Computed values

PtAsF, sheet, +3% uniaxial strain in its plane, at right angles to a shortest lattice vector, other dimensions held by DFT (PBE) (remark: doubtful) → ionization potential (IP) 5.97 eV
MgZn3O4 (space group Cm), -1% uniaxial strain along [001] by DFT (PBE) → cell volume per atom 12.3 Å^3/atom
hafnium tungsten tantalum oxide (Hf₂WTaO₈) (space group Cmmm), ε_biax = -2% in the (001) plane by SevenNet-l3i5 (machine-learned potential) → cell volume per atom 12.4 Å^3/atom
Cu2InGaO4 (space group P-3m1) by MACE-MPA-0+D3(BJ) (machine-learned potential) (remark: without LO-TO splitting) → top zone-centre optical mode 679 cm^-1
In4Ga2As3Sb3 (space group P3m1) by PET-MAD-S 1.6 (machine-learned potential) → ΔEf -0.25 eV/atom
Na3Ni3CrO8 (space group R-3m) by PBE+U → cell volume per atom 11.1 Å^3/atom
HfVO4 (space group P-4m2) by DFT (PBEsol) → cell volume per atom 10.0 Å^3/atom
bismuth gallium indium sulfide (Bi₂GaInS₆) (space group P6̄m2) by DFT (PBE) (remark: doubtful: the gap is so narrow that the bands may be inverted) → direction-averaged hole mass mh (harmonic mean) 0.763 m_0
chalcopyrite CuAlS₂, uniaxial strain ∥ [100]: +2% by GLLB-SC → electron effective mass m* 0.24 m_0 [expt.: unstrained CuAlS2 (I-42d): electron mass = 0.12 m_e (single crystal, exciton reflectivity analysis)]
CuAu-I ordered InGaAs2 (space group P-4m2) by PET-OMat-S (machine-learned potential) → shear modulus (VRH average) 28.92 GPa, isotropic Young's modulus in the Voigt–Reuss–Hill (VRH) scheme 73.13 GPa, E − E(P3m1) -11.75 meV per atom, Voigt-Reuss-Hill Poisson ratio ν_VRH 0.265, HV (empirical estimate) 4.367 GPa, polycrystalline longitudinal sound velocity 4.167 km s⁻¹
indium gallium aluminum sulfide (InGaAl₂S₆) (space group R3) by DFT (PBE) → direction-averaged hole mass mh (harmonic mean) 0.649 m_0
Li2AgIn (space group F-43m) by DFT (PBEsol) → a 6.483 angstrom, ρ 5.768 g/cm^3, nearest-neighbor distance averaged over all atoms 2.807 angstrom [expt.: a = 6.572 Å (diffraction)]
barium manganese antimonide (BaMn₂Sb₂) (space group I4/mmm), uniaxial strain ∥ [110]: +2.4% by DFT (r2SCAN) (remark: not the ground state) → density of states within about 0.2 eV of the Fermi energy 0.678 states/eV per atom, spin polarization near the Fermi level -35.65 %, largest local magnetic moment (spin contribution) 3.893 Bohr magnetons [expt.: BaMn2Sb2 (I4/mmm): ordered moment = 3.83 μB (for Mn, at 6 K, by neutron diffraction, on a single crystal)]
18H-SiC, ε_biax = -1% in the (112̄0) plane by DFT (PBEsol) → a 3.060 angstrom, length of lattice vector c 44.91 angstrom, ρ 3.269 g/cm^3, nearest-neighbor distance averaged over all atoms 1.872 angstrom, shortest Si–neighbor distance in the first coordination shell 1.871 angstrom, maximum first-shell bond length around silicon 1.881 angstrom [expt.: unstrained SiC (19H, P3m1): a = 3.08, c = 47.85 Å; unstrained SiC (phase not stated): density = 3.2 g/cm³ (fibre)]
tantalum vanadium molybdenum selenide (TaV₂MoSe₆) (space group R3), +2.25% biaxial strain in (0001), no Poisson relaxation by DFT (PBE) (remark: doubtful) → density of states within about 0.2 eV of the Fermi energy 0.408 states/eV per atom, largest local magnetic moment (spin contribution) 2.048 Bohr magnetons, strain energy per atom 8.258 meV per atom, mean biaxial stress (tension positive) 2.941 GPa
rutile RuO₂ by DFT (PBEsol) → cell volume per atom 10.3 Å^3/atom [expt.: volume = 10.45 Å³/atom (diffraction)]
SiMoN₂ (space group R3̄m) by DFT (PBE) → density of states within about 0.2 eV of the Fermi energy 0.319 states/eV per atom, Fermi-surface average of vF 5.665 10⁵ m/s
indium gallium nitride (InGa₂N₃) (space group P3m1) by SevenNet-0 (machine-learned potential) → ΔEf -0.25 eV/atom
Y₂Al₃BN₆ (space group Cm) by SevenNet-0 (machine-learned potential) (remark: without LO-TO splitting) → top zone-centre optical mode 953 cm^-1
scandium aluminum bismuth oxide (Sc₂AlBiO₆) (space group R3) by DFT (PBEsol) → theoretical band gap Eg 2.72 eV
Sc2InGaO6 (space group P-3m1), +1.5% uniaxial strain along [0001] by SevenNet-l3i5 (machine-learned potential) → cell volume per atom 12.7 Å^3/atom
NaSn3 (space group Pm-3m), -2.4% uniaxial strain along [001] by DFT (r2SCAN) → cell volume per atom 26.0 Å^3/atom
WMoSe₂Te₂ (space group P3m1) by LDA (VWN) → theoretical lowest direct bandgap 1.180 eV
Al-Mo-Co compound AlMoCo₆ (space group P4/mmm) by PET-OMat-S (machine-learned potential) → bulk modulus 186 GPa
KNaNiF4 (space group Fmm2), -1% biaxial strain in the (001) plane by DFT (PBE) → electron effective mass m* 8.11 m_0
SnSe, sheet, +2% biaxial strain in its plane by DFT (PBE) → electron effective mass m* 0.18 m_0
Al₇PAs₆ (space group Imm2), ε_biax = +1% in the (001) plane by GFN1-xTB (tight binding) → cell volume per atom 21.8 Å^3/atom
cesium hafnium titanium bromide (Cs₂HfTiBr₆) (space group P3̄m1) by DFT (PBEsol) → density of states within about 0.2 eV of the Fermi energy 0.329 states/eV per atom, spin polarization near the Fermi level -16.98 %, largest local magnetic moment (spin contribution) 1.190 Bohr magnetons
hafnium zirconium oxide (Hf₃ZrO₈) (space group P4̄2m), -3.6% biaxial strain in (001), no Poisson relaxation by HSE06@PBE → theoretical band gap Eg 6.25 eV
MnRuAs (space group P-62m), at 1.5 GPa by DFT (PBE) → density of states within about 0.2 eV of the Fermi energy 0.418 states/eV per atom, spin polarization near the Fermi level -39.14 %, largest local magnetic moment (spin contribution) 3.994 Bohr magnetons
ZrSi3O8 (space group C2) by DFT (PBEsol) → ΔEf -2.95 eV/atom
zirconium tantalum molybdenum silicide (ZrTa₂MoSi₈) (space group C222) by RPBE (remark: doubtful: it includes the strain energy of another functional's geometry) → ΔEf -0.41 eV/atom